First-principles data

HgSeTeZn in Pmn2₁, No. 31, under uniaxial strain of +1% in the [100] direction / DFT-r2SCAN / unit-cell parameter a 4.342 Å / lattice constant b 8.752 Å / c lattice constant 6.035 Å / ρ 6.843 g/cm^3 / mean NN distance 2.569 Å / shortest Hg nearest-neighbour distance 2.687 Å
Ba₅Ga₅Sn in P-6m2, No. 187 / DFT-r2SCAN / unit-cell parameter a 6.066 Å / c lattice constant 10.82 Å / ρ 5.560 g/cm^3 / mean NN distance 3.123 Å; vs measured: a = 5.995, c = 10.86 Å (diffraction)
Mg₂Mo₃O₈ in C2/m, No. 12 / DFT-r2SCAN (remark: doubtful: two programs disagree under PBEsol) / unit-cell parameter a 11.00 Å / c lattice constant 4.830 Å / conventional unit-cell parameter β 108.9 degrees
As₃H₄MnNS₆ in R3, No. 146, biaxially strained by +1.5% in the (0001) plane / DFT-HSE06 / unit-cell parameter a 9.420 Å / c lattice constant 11.26 Å / ρ 2.822 g/cm^3 / mean NN distance 1.846 Å / shortest As nearest-neighbour distance 2.180 Å / first-shell As bond distance (max.) 2.323 Å; vs measured: unstrained As3H4MnNS6 (R3): a = 9.187, c = 10.854 Å (93 K, diffraction)
Nb3Ru5Ni4 in Pmmm, -3% biaxial strain in the (100) plane / DFT-r2SCAN / unit-cell parameter a 3.919 Å / lattice constant b 3.716 Å / c lattice constant 10.74 Å / ρ 10.81 g/cm^3 / mean NN distance 2.572 Å / shortest Nb nearest-neighbour distance 2.556 Å
Hf₂S₄Se₂Sn in P3m1, No. 156 / r²SCAN+D3(BJ) / unit-cell parameter a 3.680 Å / c lattice constant 18.03 Å / ρ 5.984 g/cm^3 / mean NN distance 2.578 Å / shortest Se nearest-neighbour distance 2.662 Å / first-shell Se bond distance (max.) 2.668 Å
B5N3As2 in Cm, +2% biaxial strain in the (001) plane / DFT-r2SCAN / unit-cell parameter a 9.745 Å / lattice constant b 2.965 Å / c lattice constant 7.166 Å / ρ 4.554 g/cm^3 / mean NN distance 1.681 Å / shortest As nearest-neighbour distance 1.976 Å
C5H4N2O3S2 in P-1, at 1 GPa / r²SCAN+D3(BJ) / unit-cell parameter a 5.678 Å / lattice constant b 7.244 Å / c lattice constant 8.778 Å / ρ 2.063 g/cm^3 / mean NN distance 1.232 Å / shortest S nearest-neighbour distance 1.731 Å; vs measured: C5H4N2O3S2 (P-1): a = 5.833, b = 7.459, c = 9.197 Å (293 K, X-ray diffraction, on the paper's own axes)
B₂Mn₄TaTi in Amm2, No. 38 / DFT-PBEsol / unit-cell parameter a 6.598 Å / lattice constant b 2.924 Å / c lattice constant 8.725 Å / ρ 9.276 g/cm^3 / mean NN distance 2.157 Å / shortest B nearest-neighbour distance 2.084 Å
Co₂FeNPt in P4/mmm, No. 123, biaxially strained by -1% in the (001) plane / DFT-PBEsol / unit-cell parameter a 3.701 Å / c lattice constant 3.848 Å / ρ 12.06 g/cm^3 / mean NN distance 2.019 Å / shortest Fe nearest-neighbour distance 1.924 Å / first-shell Fe bond distance (max.) 1.924 Å
CsInMo₂O₈ in P-3m1, No. 164, under uniaxial strain of +2.4% in the [11-20] direction / DFT-HSE06 / unit-cell parameter a 5.870 Å / c lattice constant 8.239 Å / ρ 3.771 g/cm^3 / mean NN distance 1.909 Å / shortest Cs nearest-neighbour distance 3.316 Å / first-shell Cs bond distance (max.) 3.511 Å
Mn₃Si in Pm-3n, No. 223, pressure: 8 GPa / DFT-PBEsol / unit-cell parameter a 4.354 Å / ρ 7.761 g/cm^3 / mean NN distance 2.241 Å / shortest Mn nearest-neighbour distance 2.177 Å / first-shell Mn bond distance (max.) 2.666 Å / volumetric change -2.747 %; vs measured: Mn3Si (Fm-3m) at ambient pressure: density = 6.72 g/cm³